Calculated properties

Within PBE+D3(BJ)-ATM, InGaAl2N4 (P-6m2) (at 2 GPa) is found to have a directionally averaged hole effective mass (harmonic mean) of 0.603 m_0.
Within DFT (PBEsol), Cu2ZnSnS4 (I-4) (-0.8% biaxial strain in the (001) plane) is found to have a computed smallest direct gap of 0.170 eV.
ferroelectric LN (R3c) (initialized in the R3c phase) was studied in DFT (PBEsol), where its computed smallest direct gap equals 3.500 eV. As measured, it has a smallest direct gap of 3.8 eV (single crystal, optical absorption).
Within DFT (PBEsol), rock-salt tin(II) sulfide (Fm-3m) is found to have a ρ<sub>calc</sub> of 5.292 g/cm3, a mean nearest-neighbour (NN) spacing of 2.871 Å, a cell parameter a of 5.741 Å and a mean distance d<sub>avg</sub> of the 6 nearest atoms from the S site of 2.871 Å. In the lab, SnS (Fm-3m) shows a = 5.8 Å (NaCl type, 298 K). In the lab, SnS (Pnma) shows a density of 5.08 g/cm³ (288 to 298 K).
Within DFT-LDA, S<sub>5</sub>SeSn<sub>3</sub> (P3m1) (biaxial ε<sub>∥</sub> = -2.25%, (0001) plane) is found to have a mean atomic volume of 21.5 Å3/atom.
Within SevenNet-l3i5 (machine-learned potential), ordered Sn<sub>0.5</sub>Ge<sub>0.5</sub>O<sub>2</sub> (P-42<sub>1</sub>m) is found to have a mean atomic volume of 11.2 Å3/atom.
alpha-quartz beryllium fluoride (under +2.25% shear between [11-20] and [0001]) was studied in DFT (PBEsol), where its computed electronic band gap equals 8.14 eV.
Within DFT (PBEsol), C<sub>3</sub>Ge<sub>2</sub>Sn (Cc) (Cc ordering) is found to have a mean atomic volume of 13.1 Å3/atom.
t-zirconium dioxide was studied in PET-OMat-S (machine-learned potential), where its mean atomic volume equals 11.6 Å3/atom. In the lab, it shows a volume of 11.13 Å³/atom (diffraction).
MgMnSe<sub>2</sub> (P-4m2) (at 1 gigapascals) was studied in DFT (PBE), where its maximum zone-centre vibrational frequency of the computational cell equals 286.7 cm^-1 and its maximum site-projected spin moment equals 4.040 Bohr magnetons.
Within DFT (PBE), La2Ni5Cu5 (Amm2) is found to have a formation enthalpy of -0.26 eV/atom.
Within DFT-LDA, ClCuMgP (R3m) is found to have a mean atomic volume of 17.8 Å3/atom.
Within DFT-LDA, CuPt-ordered Ga2AsSb (R3m) (-3% uniaxial strain along [1-100]) is found to have a mean atomic volume of 24.6 Å3/atom.
Within PET-OMAD-S (machine-learned potential), GaInN<sub>8</sub>Y<sub>6</sub> (C2/m) is found to have a bulk elastic modulus of 164 GPa.
Within r2SCAN+rVV10, HfN<sub>2</sub>Si (P4/mmm) is found to have a mean atomic volume of 11.0 Å3/atom.
Within PET-OMat-S (machine-learned potential), rock-salt tantalum mononitride is found to have a modulus of rigidity (Hill average) of 73.64 GPa, an aggregate Young's modulus Y (VRH) of 204.1 GPa, a stiffness matrix element C11 of 599.8 GPa, a stiffness matrix element C12 of 145.8 GPa, a stiffness matrix element C44 of 26.30 GPa and a Poisson's ratio (Voigt–Reuss–Hill average) of 0.386. As measured, TaN (hcp) has a Young's modulus of 575.6 GPa.
IrMg<sub>2</sub>NiO<sub>6</sub> (P2<sub>1</sub>/c) was studied in PBE+U, where its total magnetic moment per atom equals 0.08 μB/atom.
Within DFT (r2SCAN), Mn6FeO8 (C2/m) is found to have a total magnetic moment per atom of 1.32 μB/atom.
Ag<sub>4</sub>Au (Ccce) was studied in DFT (PBEsol), where its mean atomic volume equals 18.6 Å3/atom.
CuCo2S4 (Fd-3m) (at 10 GPa) was studied in DFT (r2SCAN) (remark: without LO-TO splitting), where its highest Γ-point phonon frequency equals 457 cm^-1.
Within WC, ordered In<sub>0.2</sub>Ga<sub>0.8</sub>P (Imm2) (+1.5% strain applied along the [100] axis) is found to have a CBM effective mass of 0.08 m_0.
Within GW (G0W0@PBE), magnesium germanium nitride (P3m1) (under +2.25% shear between [1-100] and [0001]) is found to have a computed electronic band gap of 1.27 eV. As measured, MgGeN2 (Pna21) has a band gap of 4.28 eV (film, optical transmittance).
AlC<sub>2</sub>ZnZr<sub>4</sub> (P-6m2) was studied in DFT (PBE), where its electronic DOS in a window of about ±0.2 eV centered on the Fermi energy equals 0.654 states/eV per atom.
A 2D form of C<sub>5</sub>Sn<sub>3</sub> was studied in hybrid DFT (HSE06) (remark: doubtful: the step to a band edge, which was taken from another method's bands, may not hold here), where its computed electronic band gap equals 0.00 eV.
gamma-CuTi (biaxial ε<sub>∥</sub> = +0.5%, (100) plane) was studied in EAM (force field), where its mean atomic volume equals 14.9 Å3/atom. Measurements on unstrained CuTi (P4/nmm) find a volume of 14.22 Å³/atom (diffraction).
Within vdW-DF-C09, Cs<sub>2</sub>HgTe (Fm-3m) is found to have a bulk elastic modulus of 21 GPa.
CuGaMn<sub>6</sub>N<sub>2</sub> (Fm-3m) was studied in PET-OMat-S (machine-learned potential), where its formation enthalpy equals -0.26 eV/atom.
Within MACE-MPA-0 (machine-learned potential), TaCu5 (R-3c) is found to have a bulk elastic modulus of 156 GPa.
Within DFT (PBE), AlGa<sub>2</sub>InO<sub>6</sub> (R3) is found to have a computed electronic band gap of 2.39 eV.
Ta2O5 (Pmmn) (+0.75% biaxial strain in the (001) plane) was studied in DFT (PBEsol), where its cell parameter a equals 3.874 Å, its unit cell dimension b equals 13.11 Å, its c-axis length equals 3.862 Å, its ρ<sub>calc</sub> equals 7.480 g/cm3, its mean nearest-neighbour (NN) spacing equals 1.945 Å and its shortest Ta–neighbor distance in the first coordination shell equals 1.916 Å. Experimentally, unstrained Ta2O5 (rhombic) has a density of 8.2 g/cm³.
SrBaZr2O6 (P4/mmm) was studied in DFT (PBE), where its CBM effective mass equals 0.51 m_0.
Within DFT (r2SCAN), LiMn3O2F6 (P21/c) is found to have a total magnetic moment per atom of 1.00 μB/atom.